DFT results

Q: What does DFT-r2SCAN give for hexagonal Co1 Ge1 Mn1 (P6_3/mmc) (-0.75% [11-20] uniaxial strain)?
A: The density of states within about 0.2 eV of the Fermi level is 0.389 states/eV per atom, the spin polarisation near the Fermi level is -1.89 % and the largest spin moment on one atom is 3.658 μB.
Experiment gives Co1 Ge1 Mn1 (hexagonal Ni2In-type, P63/mmc) an ordered moment of 2.4 μB (for Mn, NMR).

Q: What does vdW-DF3-opt2 give for tetragonal ordered InP0.5Sb0.5 (P-4m2) (pressurized to 3 GPa)?
A: The density of states within about 0.2 eV of the Fermi level is 0.393 states/eV per atom and the mean Fermi velocity is 9.787 10⁵ m/s.

Task: estimate the rMS-RPBEl result for tetragonal Co4 Pt1 Ti5 (P4/mmm).
Answer: density of states within about 0.2 eV of the Fermi level 0.746 states/eV per atom, spin polarisation near the Fermi level 49.86 % and largest spin moment on one atom 1.086 μB

Q: What does BLYP give for monoclinic Cu1 Ga2 La1 Pt4 (C2/m) (ε_biax = +1.5% in the (001) plane, all other strains zero)?
A: The density of states within about 0.2 eV of the Fermi level is 0.420 states/eV per atom.

Task: estimate the DFT-PBEsol result for tetragonal Ag1 In6 Sn1 (P4/mmm) (remark: doubtful).
Answer: density of states within about 0.2 eV of the Fermi level 0.464 states/eV per atom

Q: What does optPBE-vdW give for rhombohedral Al4 Co2 Pt1 (R-3m)?
A: The density of states within about 0.2 eV of the Fermi level is 0.401 states/eV per atom.

Task: estimate the DFT-r2SCAN result for Ni3Au3Sn2 (Pm).
Answer: density of states within about 0.2 eV of the Fermi level 0.496 states/eV per atom

Task: estimate the DFT-PBEsol result for Y2C electride (R-3m) (+1.12% shear strain between [11-20] and [0001]).
Answer: density of states within about 0.2 eV of the Fermi level 0.929 states/eV per atom, mean Fermi velocity 2.277 10⁵ m/s, energy relative to the unstrained cell 0.061 meV/atom and shear stress 0.131 GPa

Q: What does DFT-HSE06 give for tetragonal Ni1 Se4 Y5 (I4/m) (biaxially strained by +1.6% in the (001) plane)?
A: The density of states within about 0.2 eV of the Fermi level is 0.594 states/eV per atom, the energy relative to the unstrained cell is 6.043 meV/atom and the mean in-plane stress, positive in tension is 2.391 GPa.

Task: estimate the DFT-r2SCAN result for Nb2PtCo3 (R-3m) (-1% uniaxial strain along [1-100]).
Answer: density of states within about 0.2 eV of the Fermi level 1.352 states/eV per atom, energy relative to the unstrained cell 1.403 meV/atom and uniaxial stress, positive in tension -3.350 GPa

Task: estimate the r2SCAN+SOC result for tetragonal Cs2 Cu1 F4 (I4/mmm).
Answer: density of states within about 0.2 eV of the Fermi level 0.061 states/eV per atom, largest spin moment on one atom 0.772 μB and largest orbital moment on one atom, in size 0.008 μB

Task: estimate the BEEF-vdW result for NbGe (Immm) (-1.5% uniaxial strain along [100]).
Answer: density of states within about 0.2 eV of the Fermi level 0.310 states/eV per atom and mean Fermi velocity 3.182 10⁵ m/s

Q: What does DFT (LDA) give for tetragonal N2 P1 U2 (I4/mmm)?
A: The density of states within about 0.2 eV of the Fermi level is 1.417 states/eV per atom and the spin polarisation near the Fermi level is -4.29 %.

Task: estimate the rev-vdW-DF2 result for trigonal Nb1 Pt2 S1 Se5 (P3m1).
Answer: density of states within about 0.2 eV of the Fermi level 0.397 states/eV per atom

Q: What does HSEsol give for IrPt4Al5 (P4/mmm) (on the lattice of IrCo4Al5)?
A: The density of states within about 0.2 eV of the Fermi level is 0.213 states/eV per atom.

Q: What does DFT-HSE06 give for L12 TiPt3 (-1% [001] uniaxial strain)?
A: The density of states within about 0.2 eV of the Fermi level is 0.218 states/eV per atom, the mean Fermi velocity is 3.600 10⁵ m/s, the energy relative to the unstrained cell is 1.160 meV/atom and the uniaxial stress, positive in tension is -2.527 GPa.

Q: What does DFT-HSE06 give for cubic Al2 Ru1 (Fm-3m)?
A: The density of states within about 0.2 eV of the Fermi level is 0.334 states/eV per atom and the mean Fermi velocity is 9.700 10⁵ m/s.

Q: What does DFT (LDA) give for monoclinic ordered La2Ru2Al0.5Ga0.5 (C2)?
A: The density of states within about 0.2 eV of the Fermi level is 0.522 states/eV per atom.

Q: What does DFT-HSE06 give for CdSbAs (P3m1)?
A: The density of states within about 0.2 eV of the Fermi level is 0.300 states/eV per atom.

Q: What does optB88-vdW give for orthorhombic C3 Si2 (Imma) (remark: doubtful: the k-mesh, or the interpolation on it, may be too coarse)?
A: The density of states within about 0.2 eV of the Fermi level is 0.215 states/eV per atom.

Q: What does DFT (LDA) give for tetragonal Au1 Cr1 N1 Ni2 (P4/mmm) (remark: not the ground state)?
A: The density of states within about 0.2 eV of the Fermi level is 0.736 states/eV per atom, the spin polarisation near the Fermi level is 3.19 % and the largest spin moment on one atom is 1.717 μB.

Q: What does DFT-PBEsol give for tetragonal Al3 La2 Pd4 Si1 (P-4m2) (biaxially strained by +2.4% in the (100) plane)?
A: The density of states within about 0.2 eV of the Fermi level is 0.652 states/eV per atom, the energy relative to the unstrained cell is 10.77 meV/atom and the mean in-plane stress, positive in tension is 3.753 GPa.

Q: What does DFT-PBEsol give for tetragonal Ba2 Sc1 Se4 (I4/mmm) (remark: doubtful: the average over energy may be far from the value at the Fermi level itself, and can even change the other way)?
A: The density of states within about 0.2 eV of the Fermi level is 0.991 states/eV per atom.

Q: What does DFT-PBEsol give for tetragonal Ir1 Nd1 Sb1 (I4_1md)?
A: The density of states within about 0.2 eV of the Fermi level is 2.063 states/eV per atom, the spin polarisation near the Fermi level is 78.15 % and the largest spin moment on one atom is 2.995 μB.